Calculated properties

Task: estimate the N12 result for Sc5Hf3As8 (space group R-3m).
Answer: theoretical band gap 0.00 eV

Task: estimate the HSE06 result for Ti₂N₂Te (space group P3̄m1).
Answer: density of states N(E) averaged over approximately EF ± 0.2 eV 0.207 states/eV per atom, isotropic shear modulus μ (Hill approximation) 68.84 GPa, modulus of elasticity (Hill average) 177.0 GPa, elastic stiffness constant C11 255.4 GPa, elastic stiffness constant C12 143.6 GPa and elastic stiffness constant C13 69.46 GPa

Q: What does HSE06 give for Ti₅Cd₃ (space group Cmmm) (remark: without LO-TO splitting)?
A: The top zone-centre optical mode is 250 cm-1.

Q: What does PBEsol give for TiAg₈ (space group I4/mmm)?
A: The E_form is 0.07 eV/atom.

Q: What does r2SCAN give for Ba₂SbTaO₆ (space group C2/m)?
A: The theoretical band gap is 1.95 eV.

Task: estimate the PBEsol result for Sn₆NO (space group R3̄) (remark: without LO-TO splitting).
Answer: top zone-centre optical mode 187 cm-1

Task: estimate the HSE03 result for Co₂CrGaO₆ (space group R3).
Answer: maximum site-projected spin moment 2.818 μB and median energy of optical excitations 4.293 eV

Task: estimate the r2SCAN result for Ge₂TeS₃ (space group C2) ([010] axis strained uniaxially by -1%) (remark: doubtful).
Answer: harmonic average of the effective mass of holes over crystal directions 1.421 m₀

Task: estimate the sX-LDA result for a two-dimensional crystal of Sn₂SeTe.
Answer: theoretical band gap 0.72 eV

Q: What does rVV10 give for C14H8AuSb6O2 (space group P-1) (at 3 GPa)?
A: The crystal density is 4.571 g cm⁻³, the mean nearest-neighbour (NN) spacing is 1.442 Å and the average first-shell bond length around the Sb site is 2.126 Å.

Task: estimate the DD-r²SCANH result for C6H4BBrO2 (space group C2/c) (-1.5% biaxial strain in the (001) plane).
Answer: theoretical min. direct gap 6.480 eV

Q: What does LDA give for Zr₃Pt₂NiGe₃ (space group P3m1) ((112̄0) biaxial strain, ε∥ = +1%, ε⊥ = 0)?
A: The theoretical min. direct gap is 1.275 eV.

Q: What does MACE-MPA-0 (machine-learned potential) give for HfRhGa (space group P6̄2m)?
A: The elastic stiffness constant C44 is 80.16 GPa, the νH is 0.336, the longitudinal wave velocity of the polycrystalline aggregate is 4.476 km s⁻¹, the shear sound speed (polycrystalline) is 2.225 km s⁻¹ and the θD from the mean sound velocity is 290.6 K.

Q: What does PBEsol give for Tl5CuO2Te (space group P4/mmm)?
A: The density of states N(E) averaged over approximately EF ± 0.2 eV is 0.306 states/eV per atom.

Q: What does HSE06 give for Ca4Hf3O10 (space group I4/mmm)?
A: The theoretical min. direct gap is 5.577 eV.

Q: What does GLLB-SC give for R-13B1 (space group Cmc2₁) (at the lattice parameters of CClF₃)?
A: The theoretical band gap is 8.08 eV.

Q: What does LAK give for K₃MoTe₄ (space group I4̄3m)?
A: The density of states N(E) averaged over approximately EF ± 0.2 eV is 0.426 states/eV per atom, the spin polarisation of the electronic states near the Fermi level is 100 % and the maximum site-projected spin moment is 1.142 μB.

Q: What does r2SCAN give for CsRbI2O6 (space group Pm) (on the lattice of CsKI2O6)?
A: The median energy of optical excitations is 8.272 eV.

Task: estimate the r2SCAN result for SrCu₃Si₄O₁₂ (space group Im3̄) (remark: doubtful: two programs disagree under PBEsol).
Answer: νH 0.228 and longitudinal wave velocity of the polycrystalline aggregate 9.501 km s⁻¹

Q: What does MACE-MPA-0 (machine-learned potential) give for Li₂CaZrAs₄ (space group P4mm) (under biaxial strain of +1.5% in the (110) plane)?
A: The V/N is 19.7 A^3/atom.

Task: estimate the HSE06 result for Fe₂Ga₂O₅ (space group P3̄m1) (spins antiparallel between neighbouring (112̄0) planes).
Answer: theoretical band gap 0.00 eV

Q: What does MS2 give for Zr₄Co₅Ag₃Sn₄ (space group P4̄3m) (remark: doubtful)?
A: The total magnetic moment per atom is 0.38 μB per atom.

Q: What does HSEsol give for Ir₂CoPdSi₂ (space group P3m1) (under biaxial strain of -2% in the (0001) plane) (remark: doubtful)?
A: The V/N is 12.8 A^3/atom.

Task: estimate the HSE06 result for Rb₃TaSeTe₃ (space group R3m).
Answer: theoretical band gap 2.22 eV

Experimentally, SiO2 (P3221) has a volume of 12.55 Å³/atom (diffraction).
Task: estimate the PBEsol result for α-quartz silicon(IV) oxide (space group P3₂21).
Answer: V/N 12.9 A^3/atom

Experimentally, HgF2 (Fm-3m) has a volume of 14.17 Å³/atom (diffraction).
Q: What does PBEsol+U give for mercury difluoride (space group P4₂/mnm)?
A: The V/N is 16.7 A^3/atom.

Q: What does PBEsol give for Ru₃Rh₂Co₂ (space group C2/m)?
A: The unit-cell edge length a is 11.35 Å, the cell parameter along the b axis is 2.629 Å, the c is 6.356 Å, the crystal density is 11.81 g cm⁻³, the mean nearest-neighbour (NN) spacing is 2.535 Å and the conventional unit cell angle β is 111.6 degrees.

Task: estimate the PBEsol result for SrPdBr6 (space group R-3).
Answer: theoretical min. direct gap 0.892 eV

Q: What does TASK give for RbKAgSb (space group P-6m2)?
A: The harmonic average of the effective mass of holes over crystal directions is 0.172 m₀.

Q: What does HSE06 give for BaIn₆Al₂ (space group P4/mmm)?
A: The V/N is 26.8 A^3/atom.

Q: What does revTPSS give for Ba₅P₂OSe (space group P4/mmm)?
A: The harmonic average of the effective mass of holes over crystal directions is 0.336 m₀.

Q: What does vdW-DF2 give for Mg7Tl (space group P-6m2)?
A: The V/N is 23.9 A^3/atom.